According to DFT (LDA), CuAg3Sb4S8 [Pm] has a directionally averaged hole effective mass (harmonic mean) of 1.629 m_e.

According to vdW-DF2, Mg3ZnC4N8 [R-3m] (remark: doubtful) has a directionally averaged hole effective mass (harmonic mean) of 1.020 m_e.

At the DFT-HSE06 level, MgCu2TiS4 [I-4] (remark: doubtful) shows a directionally averaged hole effective mass (harmonic mean) of 1.239 m_e.

At the DFT-r2SCAN level, KTlCdSnTe4 [I222] shows a directionally averaged hole effective mass (harmonic mean) of 0.666 m_e.

At the DFT (LDA) level, Mg2Cd3Se2Te3 [Imm2] shows a directionally averaged hole effective mass (harmonic mean) of 0.266 m_e.

At the DFT-PBEsol level, Al3In5O12 [Imm2] shows a directionally averaged hole effective mass (harmonic mean) of 2.102 m_e, a shear modulus (VRH average) of 52.11 GPa, a Hill-averaged Young's modulus of 141.4 GPa, a maximum phonon frequency at Γ (simulation cell) of 829.8 cm^-1, an isotropic Poisson ratio (VRH) of 0.356 and a polycrystalline longitudinal elastic wave velocity vl of 6.232 km/s.

According to DFT-r2SCAN, CuGaTe2 (copper gallium telluride) [Fdd2] has a directionally averaged hole effective mass (harmonic mean) of 0.169 m_e. When CuGaTe2 (I-42d) is measured, the hole mass is 0.65 m_e (powder, doped, 300 K, density-of-states mass from measured Seebeck and Hall data).

At the DFT-r2SCAN level, Sr5Ta2Sb2O15 [P3m1] shows a directionally averaged hole effective mass (harmonic mean) of 1.669 m_e.